Compound & Space group & System & Functional & Remark & Highest Γ-point phonon frequency [cm⁻¹] & experiment \\
\hline
OsBiSb & Pmn2$_1$, orthorhombic & - & DFT-r2SCAN & without LO-TO splitting & 221 & - \\
CaCo$_2$O$_6$ & P$\bar{3}$1m, trigonal & +2.25% uniaxial strain along [11-20], other dimensions held & DFT-PBEsol & without LO-TO splitting & 660 & - \\
CuPt$_4$ & I4/m, tetragonal & - & EAM (force field) & without LO-TO splitting & 187 & - \\
WV$_2$C$_2$Si & P6$_3$/mmc, hexagonal & - & DFT-HSE06 & without LO-TO splitting & 700 & - \\
YPd2Al & P63/mmc & at 6 GPa & HSE12 & without LO-TO splitting & 305 & - \\
Fr$_2$AsCl$_5$ & I4mm, tetragonal & +1.5% biaxial strain in the (001) plane & DFT-PBEsol & without LO-TO splitting & 361 & - \\
tantalum(V) oxide (Ta$_2$O$_5$) & Cmmm, orthorhombic & at 6 GPa & DFT-PBEsol & without LO-TO splitting & 898 & - \\
TiTa2C2 & Immm & - & DFT-HSE06 & without LO-TO splitting & 677 & - \\
Ta$_3$Mo$_5$ & Im$\bar{3}$m, cubic & - & DFT-PBEsol & without LO-TO splitting & 250 & - \\
CaMgPH & R-3m & +2% biaxial strain in the (11-20) plane, other dimensions held & HSE03 & without LO-TO splitting & 1142 & - \\
Al$_2$At$_3$ & I4$_1$/amd, tetragonal & - & DFT-PBEsol & without LO-TO splitting & 141 & - \\
Pb$_2$Zn$_2$S$_3$Te & Pm, monoclinic & on the lattice of Pb2Cd2S3Te & MACE-MPA-0 (machine-learned potential) & without LO-TO splitting & 246 & - \\
AgGaSe2 & R-3m & on the lattice of AgInSe2 & DFT-r2SCAN & without LO-TO splitting & 182 & unstrained AgGaSe2 (I-42d): highest zone-centre phonon = 252 cm⁻¹ (by infrared spectroscopy) \\
SrLi$_2$O$_2$ & I4$_1$/amd, tetragonal & - & DFT-r2SCAN & without LO-TO splitting & 763 & - \\
Cd$_2$Si$_2$PSbAs$_2$ & C2, monoclinic & +1% uniaxial strain along [010] & DFT-PBEsol & without LO-TO splitting & 445 & - \\
Ba$_2$Cu$_3$S$_5$ & Cmmm, orthorhombic & +3% biaxial strain in the (001) plane & DFT-r2SCAN & without LO-TO splitting & 341 & - \\
Ga3AlAsSb3 & Pmm2 & +1.2% biaxial strain in the (100) plane & DFT-PBEsol & without LO-TO splitting & 324 & - \\
Au$_2$HgGeTe$_4$ & I$\bar{4}$2m, tetragonal & - & DFT-PBEsol & without LO-TO splitting & 202 & - \\
SnGe4 & R3m & -1.6% uniaxial strain along [0001] & PET-OMat-S (machine-learned potential) & without LO-TO splitting & 270 & - \\
Rb2SeI4 & I4/mmm & on the lattice of K2SeI4 & DFT-HSE06 & without LO-TO splitting & 141 & - \\
AuO2F6 & P-1 & at 3 GPa & CHGNet 0.3.0+D3(BJ) (machine-learned potential) & without LO-TO splitting & 1801 & - \\
BaPbLu4O8 & Amm2 & -3% biaxial strain in the (001) plane & DFT-PBEsol & without LO-TO splitting & 611 & - \\
Hg$_3$In$_3$As$_2$PSe$_3$ & Cm, monoclinic & +4.5% biaxial strain in the (010) plane & PET-MAD-S 1.6 (machine-learned potential) & without LO-TO splitting & 298 & - \\
SrH2PbO2BrCl & Cm & +2% uniaxial strain along [100] & DFT-r2SCAN & without LO-TO splitting & 3762 & - \\
TiNbN2 & Pmm2 & - & DFT-PBEsol & without LO-TO splitting & 581 & - \\
TiV$_2$C & Cmcm, orthorhombic & - & DFT-HSE06 & without LO-TO splitting & 565 & - \\
CaCu & Cmcm, orthorhombic & - & SevenNet-0 (machine-learned potential) & without LO-TO splitting & 175 & - \\
Ti2Fe & Cmcm & - & DFT-r2SCAN & without LO-TO splitting & 311 & - \\
Ga$_3$AlPN$_3$ & Pm, monoclinic & +1.6% uniaxial strain along [100], other dimensions held & DFT-PBEsol & without LO-TO splitting & 606 & - \\
KRhSe$_2$ & R3m, rhombohedral & -1.5% biaxial strain in the (0001) plane & DFT-PBEsol & without LO-TO splitting & 247 & - \\
In$_4$NP$_3$ & R3m, rhombohedral & +1% biaxial strain in the (0001) plane & PET-OMAD-S (machine-learned potential) & without LO-TO splitting & 499 & - \\
HfFeIrAl & F$\bar{4}$3m, cubic & on the lattice of HfFeIrIn & MACE-MPA-0 (machine-learned potential) & without LO-TO splitting & 216 & - \\